| compound | space group | case | functional | remark | result | lab value |
|---|---|---|---|---|---|---|
| EuIn₂Si₂ | P4mm, tetragonal | uniaxial strain ε = +2.4% along [001] | GGA-PBEsol | - | lattice constant a 4.359 angstrom; lattice parameter c 7.290 angstrom; crystallographic density Dx 5.248 g/cc; average nearest-neighbor distance 2.810 angstrom; minimum distance from Si to its nearest neighbors 2.692 angstrom; longest Si–X distance (X = first-shell neighbor) 3.167 angstrom | - |
| BeZnS₂ | P3m1, trigonal | - | GW (G₀W₀@PBE) | - | computed energy gap 4.41 eV | - |
| CsRbMgSe2 | P-4m2 | - | LDA | - | bulk modulus B0 28 GPa | - |
| GeBiSb₃S₇ | P3m1, trigonal | under an applied pressure of 0.5 GPa | r²SCAN+rVV10 | - | volume 23.6 Å³ per atom | - |
| WSSe | - | ultrathin sheet, -0.75% in-plane biaxial strain | HSE | doubtful | E_vac − E_VBM 6.13 eV | - |
| Sr₂FeTaO₆ | P4/mmm, tetragonal | - | SevenNet-0 (machine-learned potential) | - | C44 70.51 GPa; Poisson's ratio (Hill) 0.264; longitudinal sound velocity vl (polycrystalline) 6.318 km/s; vt (polycrystal) 3.579 km/s; ΘD (elastic) 502.8 K | - |
| Ti₂V₄TaNbSi₈ | Amm2, orthorhombic | uniaxial strain ε = -2.4% along [100] | GGA-PBEsol | - | lattice constant a 7.772 angstrom; unit cell dimension b 6.303 angstrom; lattice parameter c 9.124 angstrom; crystallographic density Dx 5.929 g/cc; average nearest-neighbor distance 2.548 angstrom; minimum distance from Ta to its nearest neighbors 2.600 angstrom | - |
| ferroelectric LiNbO3 | R3c | - | GGA-PBEsol | - | hole effective mass (harmonic mean over directions) 1.849 m₀ | - |
| Rb₃AgO₂ | R3̄c, rhombohedral | - | PBEsol+U | - | computed direct band gap 1.644 eV | - |
| TiSiO₄ | Cmmm, orthorhombic | biaxially strained by -0.8% in the (010) plane | rigid-ion Morse (force field) | - | strain energy 2.516 meV atom⁻¹; average in-plane stress (σxx + σyy)/2 (tensile > 0) -5.460 GPa | - |
| Ge₂Sb₂SeTe₄ | Cm, monoclinic | biaxially strained by +1.6% in the (001) plane | GGA-PBEsol | - | longest Sb–X distance (X = first-shell neighbor) 3.151 angstrom; εzz (z normal to the (001) plane) -0.684 % | - |
| Mo₄S₅Se₃ | P3m1, trigonal | biaxially strained by -1.2% in the (0001) plane | optB88-vdW | - | hole effective mass (harmonic mean over directions) 1.081 m₀ | - |
| BaSrZr₂O₆ | Amm2, orthorhombic | - | GGA-PBEsol | - | longest Sr–X distance (X = first-shell neighbor) 3.205 angstrom | - |
| TaNbO₅ | I4mm, tetragonal | under an applied pressure of 8 GPa | GGA-PBE | - | lattice constant a 5.244 angstrom; lattice parameter c 9.249 angstrom; crystallographic density Dx 4.621 g/cc; average nearest-neighbor distance 1.883 angstrom; minimum distance from O to its nearest neighbors 1.855 angstrom; longest O–X distance (X = first-shell neighbor) 1.915 angstrom | - |
| CuGaSSe | P3m1, trigonal | - | PBE+D3(BJ)-ATM | - | volume 21.3 Å³ per atom | - |
| Ti₂P₄Te | P6̄m2, hexagonal | - | PET-OMAD-S (machine-learned potential) | - | lowest optical-branch frequency at the BZ center (negative for an imaginary mode) -144.7 cm-1 | - |
| D022 TiAl₃ | - | - | r²SCAN | - | N(E) within ~0.2 eV of EF 0.409 states/eV per atom; average vF 4.950 10⁵ m/s | - |
| CdHg₃Zn₂S₆ | P3m1, trigonal | - | GGA-PBE | - | bulk modulus B0 55 GPa | - |
| PdNi₅GeSi₅ | Pmm2, orthorhombic | - | GGA-PBE | - | N(E) within ~0.4 eV of EF 0.285 states/eV per atom | - |
| Cs₃KAg₂Sb₂ | Pm, monoclinic | - | GGA-PBE | - | computed direct band gap 1.077 eV | - |
| Nb2O5 | Pbam | +0.5% uniaxial strain along [010] | r²SCAN | doubtful | average electron effective mass 1.06 m₀ | unstrained Nb2O5 (phase not stated): electron mass = 3 m_e (density-of-states) |
| L12 Ni₃Fe | - | - | GGA-PBEsol | - | volume 10.6 Å³ per atom | volume = 11.14 Å³/atom (diffraction) |
| TaNbMo₂Al₁₂ | Pmmm, orthorhombic | biaxially strained by +1.5% in the (001) plane | GGA-PBEsol | - | N(E) within ~0.4 eV of EF 0.413 states/eV per atom; strain energy 6.495 meV atom⁻¹; average in-plane stress (σxx + σyy)/2 (tensile > 0) 4.450 GPa | - |
| NiFe | P4mm | - | GGA-PBEsol | - | N(E) within ~0.2 eV of EF 0.755 states/eV per atom; spin polarization near EF -50.98 %; maximum atom-resolved spin moment 2.689 Bohr magnetons | NiFe (alloy, Fm-3m): ordered moment = 2.6 μB (for Fe, neutron diffuse scattering) |